{"formula": "cubic B12Hf", "sg": "Fm-3m, No. 225", "xc": "SCAN+rVV10", "average volume per atom [A^3/atom]": 7.6}
{"formula": "CsReF6", "sg": "R-3m", "xc": "DFT-PBEsol", "average volume per atom [A^3/atom]": 18.8, "lab value": "CsReF6 (R-3): volume 18.11 Å³/atom (diffraction)"}
{"formula": "C15 CaNi2", "sg": "Fd-3m, No. 227", "xc": "optPBE-vdW", "average volume per atom [A^3/atom]": 15.6}
{"formula": "RuN3O3Br", "sg": "P63mc", "xc": "HSE06+D3", "average volume per atom [A^3/atom]": 19.2}
{"formula": "triclinic C22H8S6", "sg": "P-1, No. 2", "case": "1 GPa", "xc": "rVV10", "average volume per atom [A^3/atom]": 11.3, "lab value": "C22H8S6 (P-1) at ambient pressure: volume 12.17 Å³/atom (298 K, diffraction)"}
{"formula": "monoclinic C5H12N2S", "sg": "P2_1/c, No. 14", "case": "0.5 GPa", "xc": "r²SCAN+D4", "average volume per atom [A^3/atom]": 8.5, "lab value": "C5H12N2S (P21/c) at ambient pressure: volume 9.82 Å³/atom (293 K, diffraction)"}
{"formula": "C2H12F6N6Ti", "sg": "C2/m", "case": "-1.2% biaxial strain in the (001) plane", "xc": "rVV10", "average volume per atom [A^3/atom]": 9.6}
{"formula": "orthorhombic ClLuSe", "sg": "Pmmn, No. 59", "xc": "PET-OMat-S+D3(BJ) (machine-learned potential)", "average volume per atom [A^3/atom]": 26.7}
{"formula": "rhombohedral ordered ScTe0.5S0.5", "sg": "R3m, No. 160", "case": "ε_biax = +2% in the (10-10) plane", "xc": "DFT-PBEsol", "average volume per atom [A^3/atom]": 20.9}
{"formula": "hexagonal Ga4MgSr", "sg": "P-6m2, No. 187", "xc": "PET-OMat-S (machine-learned potential)", "average volume per atom [A^3/atom]": 21.8}
{"formula": "orthorhombic Al6Co2IrRh2Ru", "sg": "Fmm2, No. 42", "xc": "DFT-r2SCAN", "average volume per atom [A^3/atom]": 12.6}
{"formula": "hexagonal AlSr2Zn3", "sg": "P-6m2, No. 187", "case": "ε_biax = +1% in the (11-20) plane", "xc": "DFT-r2SCAN", "average volume per atom [A^3/atom]": 25.9}
{"formula": "Zn2SnHfO6", "sg": "R3", "xc": "DFT-r2SCAN", "average volume per atom [A^3/atom]": 11.4}
{"formula": "hexagonal C2MoTa", "sg": "P-6m2, No. 187", "xc": "DFT-PBEsol", "average volume per atom [A^3/atom]": 10.7}
{"formula": "Rh4CuZnGa2", "sg": "I4mm", "xc": "PET-MAD-S 1.6 (machine-learned potential)", "average volume per atom [A^3/atom]": 13.2}
{"formula": "cubic ordered Mg0.25Hg0.75Te", "sg": "P-43m, No. 215", "xc": "MACE-MPA-0 (machine-learned potential)", "average volume per atom [A^3/atom]": 36.5}
{"formula": "chalcopyrite MgSiP2", "sg": "I-42d", "xc": "DFT-HSE06", "average volume per atom [A^3/atom]": 20.7, "lab value": "volume 20.65 Å³/atom (diffraction)"}
{"formula": "hexagonal F2HIn", "sg": "P6_3/mmc, No. 194", "xc": "DFT-PBEsol", "average volume per atom [A^3/atom]": 18.6}
{"formula": "trigonal N2Sc3Sn2Ti", "sg": "P3m1, No. 156", "xc": "DFT-r2SCAN", "average volume per atom [A^3/atom]": 16.2}
{"formula": "ScHfBi", "sg": "I4/mmm", "xc": "PET-OMAD-S (machine-learned potential)", "average volume per atom [A^3/atom]": 23.2}
{"formula": "tetragonal ordered Mg0.5Cd0.5Se", "sg": "P4/mmm, No. 123", "xc": "WC", "average volume per atom [A^3/atom]": 21.6}
{"formula": "rhombohedral Ni3Ti2V", "sg": "R-3m, No. 166", "case": "uniaxially strained by -1% along [1-100]", "xc": "MEAM (force field)", "average volume per atom [A^3/atom]": 13.8}
{"formula": "orthorhombic AlO4W", "sg": "Cmmm, No. 65", "case": "uniaxially strained by -1.5% along [010]", "xc": "DFT-PBEsol", "average volume per atom [A^3/atom]": 9.8, "lab value": "unstrained AlO4W (C2/m): volume 9.78 Å³/atom (diffraction)"}
{"formula": "rhombohedral CuGe6Pt3", "sg": "R-3m, No. 166", "xc": "MACE-MPA-0 (machine-learned potential)", "average volume per atom [A^3/atom]": 18.0}
{"formula": "ZnHfF6", "sg": "P-31c", "xc": "OFR2", "average volume per atom [A^3/atom]": 13.3}
{"formula": "cubic Fe6NiPt", "sg": "Fm-3m, No. 225", "case": "ε_biax = +0.75% in the (110) plane", "xc": "MACE-MPA-0 (machine-learned potential)", "average volume per atom [A^3/atom]": 12.4}
{"formula": "BaCu2AlS4", "sg": "I-42m", "xc": "DFT-PBEsol", "average volume per atom [A^3/atom]": 20.4}
{"formula": "tetragonal GaPt4SnY4", "sg": "P4/m, No. 83", "xc": "DFT-PBEsol", "average volume per atom [A^3/atom]": 20.9}
{"formula": "orthorhombic O8PSc2V", "sg": "Amm2, No. 38", "xc": "SevenNet-0 (machine-learned potential)", "average volume per atom [A^3/atom]": 12.8}
{"formula": "monoclinic BaCd2Se4Tl2", "sg": "C2/m, No. 12", "xc": "DFT-r2SCAN", "average volume per atom [A^3/atom]": 32.4}
{"formula": "tetragonal CeFeGe2Mn", "sg": "I-4m2, No. 119", "xc": "MACE-MPA-0 (machine-learned potential)", "average volume per atom [A^3/atom]": 17.1}
{"formula": "monoclinic Co3FeSi2", "sg": "C2/m, No. 12", "case": "7.5 GPa", "xc": "DFT-HSE06", "remark": "doubtful", "average volume per atom [A^3/atom]": 10.6}